## PdTi$_{2}$, thin film exposing the (101) face, thickness ≈ 12 Å, Mg substituted for the outermost Ti
hybrid DFT (HSE06) results
density of states N(E) averaged over approximately E$_{F}$ ± 0.2 eV: 0.612 states/eV per atom

## TiSi (010) surface [Cmcm], t$_{film}$ = 18.6 Å
DFT (PBEsol) results
density of states N(E) averaged over approximately E$_{F}$ ± 0.2 eV: 0.688 states/eV per atom

## Zn$_{3}$Ca$_{2}$Sr (101) surface [P4/mmm], t$_{film}$ = 10.5 Å
optB88-vdW results
density of states N(E) averaged over approximately E$_{F}$ ± 0.2 eV: 0.581 states/eV per atom

## Al$_{3}$Ni$_{5}$ [Cmmm], Ag atom occupying a Ni lattice site (next to 6 Al and 7 Ni), 1/20 substitution
DFT (LDA) results
remark: doubtful: it includes the strain energy of another functional's geometry
substitution energy: 1.5 eV

## PbSr$_{4}$Se$_{5}$ (100) surface [I4/m], t$_{film}$ = 4.9 Å
DFT (r2SCAN) results
calculated VBM–CBM gap: 1.2 eV

## NiTiBaAs$_{2}$ [I-4m2]
hybrid DFT (HSE06) results
remark: doubtful: it includes the strain energy of another functional's geometry
formation enthalpy: -1.0 eV/atom

## Pd3Pt3NiSn [Amm2]
LAK results
remark: doubtful: the average over energy may be far from the value at the Fermi level itself, and can even change the other way
density of states N(E) averaged over approximately E$_{F}$ ± 0.4 eV: 1.188 states/eV per atom

## ZrSSe [Pnma]
HSE12s results
calculated VBM–CBM gap: 0.2 eV
expt.: ZrSSe (alloy, P-3m1): band gap = 1.32 eV (optical absorption)